orthorhombic La2BaO4 (#63) was studied in HSE06 hybrid DFT, where its calculated electronic band gap equals 4.03 eV.

orthorhombic In2S2Se (#71) (on the lattice of Sc2S2Se) was studied in HSE06 hybrid DFT, where its calculated electronic band gap equals 1.15 eV.

Within PBEsol0, rocksalt CaTe (-3.6% biaxial strain in the (001) plane, other dimensions held) is found to have a calculated electronic band gap of 2.59 eV. Experimentally, unstrained CaTe (Fm-3m) has an optical gap of 4.1 eV.

rhombohedral Al2YCNO (#166) was studied in HSE06 hybrid DFT, where its calculated electronic band gap equals 1.00 eV.

monoclinic CdNaCsO2 (#12) was studied in DFT-LDA, where its calculated electronic band gap equals 1.17 eV.

trigonal ZnCd2Se3 (#156) (on the lattice of Cd2ZnS3) was studied in DFT (PBEsol), where its calculated electronic band gap equals 0.82 eV. Experiment gives unstrained ZnCd2Se3 (alloy, P63mc) a band gap of 1.99 eV (295 K, photoluminescence).

trigonal In2MoZr3C2 (#156) was studied in HSE06 hybrid DFT, where its calculated electronic band gap equals 0.00 eV.

TaTi3 (I4/mmm) was studied in PBEsol+SOC, where its calculated electronic band gap equals 0.00 eV. When TaTi3 (phase not stated) is measured, the band gap is 0 eV (a metal, no gap).

tetragonal Zn2PBr (#122) (-1.5% uniaxial strain along [001], other dimensions held) was studied in RS-DDH, where its calculated electronic band gap equals 3.01 eV.

Within HSEsol, tetragonal Al2CuNiPt2Ti2 (#115) (-3% uniaxial strain along [001]) is found to have a calculated electronic band gap of 0.00 eV.

Within HSE06 hybrid DFT, trigonal AlInN2 (#156) (+0.8% uniaxial strain along [1-100]) is found to have a calculated electronic band gap of 2.07 eV. Measurements on Al0.5In0.5N (alloy, wurtzite, P63mc) find an optical gap of 2.56 eV (film, sputtered on sapphire, degenerate n-type 10^20-10^21 cm-3, Burstein-Moss shifted).

trigonal W2V (#164) was studied in HSE06 hybrid DFT, where its calculated electronic band gap equals 0.00 eV.

orthorhombic Sr2GeO4 (#70) was studied in HSE06 hybrid DFT, where its calculated electronic band gap equals 5.24 eV.

orthorhombic TaTiSi2 (#26) was studied in vdW-DF3-opt1, where its calculated electronic band gap equals 0.00 eV.

Within r2SCAN meta-GGA, tetragonal CuAuY (#107) is found to have a calculated electronic band gap of 0.00 eV.

TaMnCoAl (F-43m) (at 3 GPa) was studied in r2SCAN0, where its calculated electronic band gap equals 2.44 eV.

hexagonal Ga2InAs3 (#186) (on the lattice of InGa2P3) was studied in r2SCAN0, where its calculated electronic band gap equals 2.15 eV.

Within DFT-LDA, orthorhombic CdBa3O4 (#65) is found to have a calculated electronic band gap of 1.44 eV.

tetragonal Zn2FeZr3 (#123) was studied in HSEsol, where its calculated electronic band gap equals 0.00 eV.

rhombohedral YFrSe2 (#166) (-0.8% uniaxial strain along [11-20]) was studied in r2SCAN+SOC, where its calculated electronic band gap equals 2.06 eV.

Within HISS, half-Heusler BiMgCu (at 3 GPa) is found to have a calculated electronic band gap of 0.00 eV.

Within DD-RSH-CAM, tetragonal SnSr4Te5 (#139) is found to have a calculated electronic band gap of 1.21 eV.

Within HSE06 hybrid DFT, cubic NbZr3N4 (#221) is found to have a calculated electronic band gap of 0.00 eV.

Within PBE0, rhombohedral Sn6Si3Ge (#160) (at 3 GPa) is found to have a calculated electronic band gap of 0.90 eV.